Q: What does r²SCAN+SOC give for alpha-Sr₂VO₄ in I4/mmm, #139 ((001)-plane biaxial strain: +3%)?
A: The total magnetic moment per atom is 0.14 μB per atom.

Q: What does HSE06 hybrid DFT give for TiMnPt₂ in I4/mmm, #139?
A: The total magnetic moment per atom is 1.16 μB per atom.

Q: What does r2SCAN meta-GGA give for Cr₃Si in Fm3̄m, #225 (remark: doubtful)?
A: The total magnetic moment per atom is 0.50 μB per atom.

Q: What does MS1 give for Rh₃CuNi₄ in P4/mmm, #123?
A: The total magnetic moment per atom is 0.70 μB per atom.

Q: What does DFT-LDA give for Rh₅Co in P4/mmm, #123 (at a pressure of 1.5 GPa)?
A: The total magnetic moment per atom is 0.11 μB per atom.

Q: What does optB88-vdW+U give for EuFeCoP₂ in I4̄m2, #119?
A: The total magnetic moment per atom is 1.43 μB per atom.

Task: estimate the HSE06 hybrid DFT result for Li₃IrO₄ in Cmmm, #65 (remark: not the ground state).
Answer: total magnetic moment per atom 0.25 μB per atom

Q: What does GGA-PBEsol give for Fe2NiPd in C2/m?
A: The total magnetic moment per atom is 1.60 μB per atom.

Task: estimate the SCAN result for CoCu2In in P4/mmm (on the lattice of PdCu2In).
Answer: total magnetic moment per atom 0.46 μB per atom

Q: What does GGA-PBEsol give for FeCo₂Mg₄ in I4/mmm, #139?
A: The total magnetic moment per atom is 0.49 μB per atom.

Task: estimate the r2SCAN meta-GGA result for Ti3VO6 in R3.
Answer: total magnetic moment per atom 0.10 μB per atom

Task: estimate the LDA+SOC result for D019 WCo₃ in P6₃/mmc, #194 (uniaxially strained by -2% along [0001]).
Answer: total magnetic moment per atom 0.11 μB per atom

Task: estimate the AM05 result for Ba₂MnZn₂As₂O₂ in I4/mmm, #139 ((001)-plane biaxial strain: +1%).
Answer: total magnetic moment per atom 0.54 μB per atom

Q: What does HSE12s give for V₃In in Pm3̄n, #223 (in the unit cell of Ta₃In)?
A: The total magnetic moment per atom is 1.51 μB per atom.

Task: estimate the r²SCAN+rVV10 result for BaRhAsO₆ in P312, #149.
Answer: total magnetic moment per atom 0.22 μB per atom

Task: estimate the AM05 result for SrFeOsO₆ in P312, #149 (remark: doubtful).
Answer: total magnetic moment per atom 0.00 μB per atom

Task: estimate the r²SCAN+rVV10 result for MnIr₈ in I4/mmm, #139.
Answer: total magnetic moment per atom 0.14 μB per atom

Task: estimate the HSE12s result for VZr₂Se₂S₄ in C2/m, #12.
Answer: total magnetic moment per atom 0.11 μB per atom

Q: What does GGA-PBEsol give for BaMnP in P4/nmm, #129?
A: The total magnetic moment per atom is 0.49 μB per atom.

Q: What does LDA+SOC give for Ti₃Mg₂ in R3̄m, #166 ((0001)-plane biaxial strain: -2.4%)?
A: The total magnetic moment per atom is 0.33 μB per atom.

Task: estimate the r²SCAN+D3(BJ)+SOC result for alpha-O (at a pressure of 4.5 GPa).
Answer: total magnetic moment per atom 1.00 μB per atom

Task: estimate the DD-r²SCANH result for AgCrO₂ in Cmcm, #63.
Answer: total magnetic moment per atom 0.00 μB per atom

Q: What does GGA-PBEsol give for GdRu₂ in Fd3̄m, #227 (in the unit cell of GdFe₂)?
A: The total magnetic moment per atom is 0.00 μB per atom.
Experimentally, unstrained GdRu2 (MgZn2 type, P63/mmc) has a saturation moment per atom of 2.1 μB (0 K).

Task: estimate the GGA-PBEsol result for Fe₉Ge in C2/m, #12 (at a pressure of 10 GPa).
Answer: total magnetic moment per atom 1.78 μB per atom

Task: estimate the GGA-PBEsol result for L21 TiCo₂Al (uniaxially strained by -1% along [110]).
Answer: total magnetic moment per atom 0.24 μB per atom
When unstrained TiCo2Al (Fm-3m) is measured, the saturation moment per atom is 0.1875 μB (5 K, SQUID magnetometry).

Task: estimate the r²SCAN+rVV10 result for ZrVSe₄ in C2/m, #12.
Answer: total magnetic moment per atom 0.19 μB per atom

Q: What does DFT-LDA give for CoV₂S₆ in C2/m, #12?
A: The total magnetic moment per atom is 0.06 μB per atom.

Task: estimate the r²SCAN+SOC result for NaRuF₆ in P312, #149.
Answer: total magnetic moment per atom 0.37 μB per atom

Q: What does rVV10 give for CrSiTe₃ in R3̄, #148 (uniaxially strained by +0.8% along [11̄00])?
A: The total magnetic moment per atom is 0.60 μB per atom.
Experimentally, unstrained CrSiTe3 (R-3) has a saturation moment per atom of 0.572 μB (single crystal, 2 K, SQUID magnetometry).

Task: estimate the r²SCAN+SOC result for L12 Ni₃Co.
Answer: total magnetic moment per atom 1.03 μB per atom
In experiments on Ni3Co (Fm-3m), the saturation moment per atom is 0.9 μB (extrapolated to 0 K and infinite field, magnetic induction).

Q: What does SCAN give for FePtNi in I4mm (+2.4% biaxial strain in the (110) plane, other dimensions held)?
A: The total magnetic moment per atom is 1.41 μB per atom.

Q: What does GGA-PBEsol give for Sr2RuAlO6 in Fm-3m (+0.5% biaxial strain in the (001) plane) (remark: not the ground state)?
A: The total magnetic moment per atom is 0.25 μB per atom.